DFT results

## Cr2La8Ni2O17 in C2, no. 5
r2SCAN meta-GGA results
largest single-site spin moment (m_max): 2.870 μB

## Sr2CaTi2O7 in I4mm
vdW-DF-cx results
electron band mass: 0.59 m_0

## AgCd2Zn in Fm-3m, no. 225
PET-OMAD-S (machine-learned potential) results
average volume per atom: 17.7 Å³/atom

## cubic BAs in F-43m, +3.38% shear strain between [001] and [110]
DFT (PBE) results
remark: without LO-TO splitting
highest-frequency Γ mode without LO–TO splitting: 696 cm-1
experimental value: unstrained BAs (zinc blende, F-43m): highest zone-centre phonon 698 cm⁻¹ (single crystal, 294 K, Raman spectroscopy)